crystal; space group; case; method; result; observed
Cd2SnGeO6; R3; -; SevenNet-l3i5 (machine-learned potential); "elastic stiffness coefficient c44 68.03 GPa; VRH Poisson's ratio 0.300; longitudinal sound velocity v_l (polycrystalline) 5.855 km s⁻¹; speed of sound (shear waves, polycrystal) 3.132 km s⁻¹; Θ_D (elastic) 456.3 K"; -
InGa2As2Sb; P3m1; -; MACE-MPA-0 (machine-learned potential); elastic stiffness coefficient c44 21.31 GPa; -
gray antimony (Sb); -; -; DFT (PBE); "elastic stiffness coefficient c44 28.89 GPa; VRH Poisson's ratio 0.218; longitudinal sound velocity v_l (polycrystalline) 3.225 km s⁻¹; speed of sound (shear waves, polycrystal) 1.936 km s⁻¹; Θ_D (elastic) 201.2 K"; C44 = 39.3 GPa (single crystal, 295 K), Poisson's ratio = 0.33 (rhombohedral, polycrystal, derived from measured elastic moduli), longitudinal speed of sound = 3.4 km/s, transverse speed of sound = 1800 m/s (α-As type), Debye temperature = 200 K (0 to 300 K, approximate value)
aluminum (Al); -; -; PBE+D3(BJ); "elastic stiffness coefficient c44 44.64 GPa; VRH Poisson's ratio 0.302; longitudinal sound velocity v_l (polycrystalline) 7.047 km s⁻¹; speed of sound (shear waves, polycrystal) 3.752 km s⁻¹; Θ_D (elastic) 497.1 K"; C44 = 28.4 GPa (cubic, single crystal), Poisson's ratio = 0.34, longitudinal speed of sound = 6.26 km/s (293 K, isotropic solid), transverse speed of sound = 3.1 km/s (torsion wave in bar), Debye temperature = 428 K (low-temperature value)
ordered Zn0.5Cd0.5O; P4/mmm; -; PET-OMat-S (machine-learned potential); "elastic stiffness coefficient c44 55.24 GPa; VRH Poisson's ratio 0.344; longitudinal sound velocity v_l (polycrystalline) 5.295 km s⁻¹; speed of sound (shear waves, polycrystal) 2.582 km s⁻¹; Θ_D (elastic) 375.6 K"; -
GaAl4As4P; R3m; -; MACE-MPA-0 (machine-learned potential); elastic stiffness coefficient c44 32.11 GPa; -
3R graphite (carbon); -; -; GFN1-xTB (tight binding); elastic stiffness coefficient c44 1.07 GPa; -
Na3Au; Fm-3m; -; DFT-LDA; "elastic stiffness coefficient c44 21.27 GPa; VRH Poisson's ratio 0.337"; -
PtCu2Al2; R3m; -; PET-OMat-S (machine-learned potential); "elastic stiffness coefficient c44 45.77 GPa; VRH Poisson's ratio 0.341; longitudinal sound velocity v_l (polycrystalline) 4.567 km s⁻¹; speed of sound (shear waves, polycrystal) 2.242 km s⁻¹; Θ_D (elastic) 310.7 K"; -
ZnTiCSe; R3m; on the lattice of ZnTiCS; SevenNet-l3i5 (machine-learned potential); elastic stiffness coefficient c44 5.30 GPa; -
MgZn5S6; R3; -; MACE-MPA-0 (machine-learned potential); elastic stiffness coefficient c44 25.21 GPa; -
Fe2Rh3In; P-3m1; -; PET-OMat-S (machine-learned potential); elastic stiffness coefficient c44 58.24 GPa; -
HfTiS4; P-3m1; -; SevenNet-l3i5+D3(BJ) (machine-learned potential); "elastic stiffness coefficient c44 19.39 GPa; VRH Poisson's ratio 0.206"; -
Ga3NP2; P3m1; -; revPBE; "elastic stiffness coefficient c44 48.25 GPa; VRH Poisson's ratio 0.258; H_V (empirical estimate) 7.436 GPa; longitudinal sound velocity v_l (polycrystalline) 5.946 km s⁻¹; speed of sound (shear waves, polycrystal) 3.394 km s⁻¹; Θ_D (elastic) 424.9 K"; -
Al2PAs; P213; -; DFT (PBE); "elastic stiffness coefficient c44 47.35 GPa; VRH Poisson's ratio 0.235; H_V (empirical estimate) 6.963 GPa; longitudinal sound velocity v_l (polycrystalline) 6.382 km s⁻¹; speed of sound (shear waves, polycrystal) 3.756 km s⁻¹; Θ_D (elastic) 454.3 K"; -
Sr2TiNbO6; P4/mmm; -; MACE-MPA-0 (machine-learned potential); elastic stiffness coefficient c44 76.35 GPa; -
TmLa; P-6m2; -; MACE-MPA-0 (machine-learned potential); "elastic stiffness coefficient c44 14.99 GPa; VRH Poisson's ratio 0.310; longitudinal sound velocity v_l (polycrystalline) 2.691 km s⁻¹; speed of sound (shear waves, polycrystal) 1.411 km s⁻¹; Θ_D (elastic) 145.3 K"; -
In6PSb5; P-4m2; -; PET-OMat-S (machine-learned potential); "elastic stiffness coefficient c44 26.02 GPa; VRH Poisson's ratio 0.296; H_V (empirical estimate) 2.901 GPa; longitudinal sound velocity v_l (polycrystalline) 3.537 km s⁻¹; speed of sound (shear waves, polycrystal) 1.905 km s⁻¹; Θ_D (elastic) 194.1 K"; -
CdSc2S4; I-4; -; PET-MAD-S 1.6 (machine-learned potential); "elastic stiffness coefficient c44 15.43 GPa; VRH Poisson's ratio 0.335; longitudinal sound velocity v_l (polycrystalline) 3.711 km s⁻¹; speed of sound (shear waves, polycrystal) 1.849 km s⁻¹; Θ_D (elastic) 206.5 K"; -
CoPtNi; I4mm; -; EAM (force field); "elastic stiffness coefficient c44 92.60 GPa; VRH Poisson's ratio 0.366; longitudinal sound velocity v_l (polycrystalline) 4.313 km s⁻¹; speed of sound (shear waves, polycrystal) 1.980 km s⁻¹; Θ_D (elastic) 290.0 K"; -
In4Ga3Sb6As; R3m; -; PET-OMat-S (machine-learned potential); "elastic stiffness coefficient c44 19.14 GPa; VRH Poisson's ratio 0.274; H_V (empirical estimate) 3.240 GPa; longitudinal sound velocity v_l (polycrystalline) 3.593 km s⁻¹; speed of sound (shear waves, polycrystal) 2.005 km s⁻¹; Θ_D (elastic) 207.7 K"; -
Hf2RuN3; I4/mmm; -; PET-OMat-S (machine-learned potential); "elastic stiffness coefficient c44 75.03 GPa; VRH Poisson's ratio 0.296; longitudinal sound velocity v_l (polycrystalline) 5.696 km s⁻¹; speed of sound (shear waves, polycrystal) 3.067 km s⁻¹; Θ_D (elastic) 455.0 K"; -
indium(III) phosphide (InP); P63mc; on the lattice of InAs; PET-OMAD-S+D3(BJ) (machine-learned potential); "elastic stiffness coefficient c44 26.34 GPa; VRH Poisson's ratio 0.214; longitudinal sound velocity v_l (polycrystalline) 4.285 km s⁻¹; speed of sound (shear waves, polycrystal) 2.586 km s⁻¹; Θ_D (elastic) 282.4 K"; "unstrained InP (F-43m): Poisson's ratio = 0.36, longitudinal speed of sound = 4.99 km/s, transverse speed of sound = 3.08 km/s; unstrained InP (zincblende, F-43m): Debye temperature = 321 K (300 K)"
Li3Mg; Fm-3m; -; PBE+D4; "elastic stiffness coefficient c44 16.45 GPa; VRH Poisson's ratio 0.342"; -